DFT results

crystal	symmetry	case	method	remark	result	experiment
WMo3	P4/mmm	-	PW91	doubtful	mean carrier speed at the Fermi energy 6.039 10⁵ m/s	-
ordered Ge0.25Si0.75	P3m1, trigonal	uniaxial strain ε = -0.8% along [0001]	MACE-MPA-0 (machine-learned potential)	-	E(ε) − E(0) 0.759 meV per atom; uniaxial stress σ (positive in tension) -1.433 GPa	-
indium aluminum arsenide In2AlAs3	P3m1, trigonal	-	DFT-PBEsol	-	θD from elastic constants 272.4 K	-
platinum mercury lead silicide Pt10HgPbSi2	Pmmm, orthorhombic	(100) in-plane biaxial strain of -1.5%	DFT-PBEsol	-	atomic volume 15.8 Å^3/atom	-
hafnium niobium titanium silicide Hf2NbTiSi4	Pm, monoclinic	-	DFT-PBEsol	-	atomic volume 15.8 Å^3/atom	-
strontium aluminum titanium oxide SrAl2TiO6	P4/mmm, tetragonal	lattice parameters set to SrAl2PbO6 values	DFT-PBE	-	theoretical energy band gap 0.33 eV	-
IrSi2	Fm-3m	-2.4% uniaxial strain along [001]	DFT (r2SCAN)	-	atomic volume 15.2 Å^3/atom	-
MgCdTe2	I-42d	+2% uniaxial strain along [001]	PET-OMat-S+D3(BJ) (machine-learned potential)	-	atomic volume 33.9 Å^3/atom	-
Ag-Co-Ni compound AgCo2Ni	P4mm, tetragonal	-	EAM (force field)	-	elastic modulus C44 71.42 GPa; Poisson's ratio (Voigt–Reuss–Hill average) 0.349; longitudinal acoustic velocity (polycrystalline average) 4.659 km/s; polycrystalline transverse sound velocity 2.245 km/s; θD from elastic constants 320.8 K	-
As2Sb2SeTe5	Pm, monoclinic	-	PBE+D3(BJ)	-	atomic volume 28.4 Å^3/atom	-
ScAlO3	R3c	-	PET-OMat-S (machine-learned potential)	-	atomic volume 10.0 Å^3/atom	ScAlO3 (Pnma): volume 9.30 Å³/atom (diffraction)
cesium tantalum niobium oxide Cs2TaNbO6	Pmm2, orthorhombic	-	DFT (r2SCAN)	-	theoretical energy band gap 2.29 eV	-